Na2VS2F in P-3m1; r2SCAN+rVV10 (remark: the magnetic order is undecided); net magnetic moment μ 0.0 μB per atom
SrCd3O4 in Cmmm, gap: G0W0, wavelength: 589, thickness: 500; r2SCAN with independent particles and G0W0's gap, at long wavelengths; index of refraction n(λ → ∞) at the independent-particle level 2.165; long-wavelength birefringence in the independent-particle approximation 0.014
(3 1 0) monoclinic Fe5C2 surface in C2/c, monoclinic; r²SCAN; E_vac − EF 4.3 eV
tetragonal Ti2MoPd in P4/mmm, tetragonal; r²SCAN; net magnetic moment μ 0.0 μB per atom
cubic ordered Mg0.25Hg0.75S in P-43m, cubic; G0W0@r2SCAN; onset of fast impact ionization (II) by conduction electrons in one-shot GW 7.14 eV; calculated G0W0 quasiparticle gap used in the ionisation rate calculation 1.48 eV; onset of fast hole impact ionization (II) in one-shot GW 4.2 eV; G0W0 electron lifetime at 15 eV above the CBM 0.65 fs
(2 0 1) tetragonal Tm2MgGe2 surface in P4/mbm, tetragonal; r²SCAN; E_vac − EF 3.8 eV
tetragonal Fe5Ir4 in I4/mmm, tetragonal; r²SCAN; net magnetic moment μ 0.4 μB per atom
tetragonal ordered Mg0.5Cd0.5Se in P-4m2, tetragonal; r²SCAN; calculated density 4.44 g cm⁻³; decomposition energy ΔEd (compound minus competing phases) 5 meV/atom; cohesive energy per atom 3.07 eV atom⁻¹
trigonal YAl2Si2 in P-3m1, trigonal; r²SCAN; average volume per atom 20 Å^3/atom; vs observed: volume 20.06 Å³/atom (diffraction)
monoclinic La4Bi3Se in P2/c, monoclinic; r2SCAN+rVV10; average volume per atom 34 Å^3/atom
orthorhombic BaZn2Sb2 in Pnma, orthorhombic; r2SCAN with the gap of HSE06, with independent particles; extinction coefficient k of the film at 365 nm 3.09; film refractive index at 365 nm 3.33
(2 1 1) tetragonal Nb5Ga3 surface in I4/mcm, tetragonal; PBEsol; E_vac − EF 3.8 eV
monoclinic ZnBeGe2N4 in Pc, monoclinic; r2SCAN+rVV10; calculated density 5.62 g cm⁻³; decomposition energy ΔEd (compound minus competing phases) 21 meV/atom; cohesive energy per atom 4.70 eV atom⁻¹
tetragonal ordered CdTe0.875S0.125 in P-42m, tetragonal, light: sun, lifetime: 1, gap: HSE06, bands: semilocal; HSE06, with r2SCAN's spin-orbit correction; calculated bandgap of the PV cell absorber 1.27 eV
Ca3WO6 in P21/c; r2SCAN+rVV10; average volume per atom 13 Å^3/atom; vs observed: volume 12.91 Å³/atom (diffraction)
orthorhombic Hf2N (dihafnium nitride) in Pnnm, orthorhombic; Eliashberg theory (on r2SCAN's linear response, with PBEsol's spin-orbit correction); λ⟨ω²⟩ (r2SCAN, with any SOC correction) 445 meV²; logarithmic average phonon frequency ω_log in r2SCAN, including any spin-orbit correction 21.8 meV
orthorhombic AgHg2BS4 in Pmn2_1, orthorhombic; r2SCAN+rVV10; average volume per atom 20 Å^3/atom
orthorhombic ZnTi6N4 in Cmcm, orthorhombic; r²SCAN; bulk modulus 215 GPa
Rh2WO6 in P42/mnm; HSE06; calculated min. direct gap 1.37 eV; calculated density 8.40 g cm⁻³; decomposition energy ΔEd (compound minus competing phases) -5 meV/atom
(0 0 1) orthorhombic ordered Mg0.25Cd0.75Te surface in Amm2, orthorhombic; r²SCAN; surface energy γ 0.4 J m⁻²
(1 1 0) cubic Pr12MgNi6 surface in Im-3, cubic, spin polarization neglected; r²SCAN; surface energy γ 0.9 J m⁻²
Nb10C7 in C2/m; r²SCAN; average volume per atom 13 Å^3/atom
Ho2Mo2C3 in C2/m; r²SCAN; calculated density 9.07 g cm⁻³; decomposition energy ΔEd (compound minus competing phases) -58 meV/atom; density of states at the Fermi energy 0.22 per eV per atom
TiAl3-type TaGa3; phonons alone in r2SCAN, at 300 K; electron mean free path λ at 300 K (r2SCAN) 22.3 nm
SrCuScTe3 in Cmcm; strained cells' stresses (r2SCAN+rVV10); longitudinal elastic modulus (AMSET input) 76 GPa
ZnBeTe2 in I-42d; DD-r2SCANH with spin-orbit coupling; calculated band gap 2.7 eV
(11-22) hexagonal Ba3MoN3 surface in P6_3/m, hexagonal; r²SCAN; surface energy γ 0.7 J m⁻²
high-temperature germanium disulfide; HSE06, with r2SCAN's spin-orbit correction; calculated energy gap of the photodiode's absorbing layer 3.47 eV
MnFe2Sn3 in Cmmm; r²SCAN; net magnetic moment μ 1.3 μB per atom
LuYO2(O2) in Cm; DD-r2SCANH with spin-orbit coupling; difference between the lowest direct and fundamental band gaps (E_dir − Eg) in DD-r2SCANH 0.15 eV
YFe10Si2 in C2/m; phonons alone in PBEsol, with the spins held in order, at 300 K; ρph(300 K) 85.04 micro-ohm cm; phonon-limited electron MFP at 300 K 2.8 nm
monoclinic SrB2S4 in P2_1/c, monoclinic; r²SCAN; calculated density 2.97 g cm⁻³; decomposition energy ΔEd (compound minus competing phases) -18 meV/atom; cohesive energy per atom 4.81 eV atom⁻¹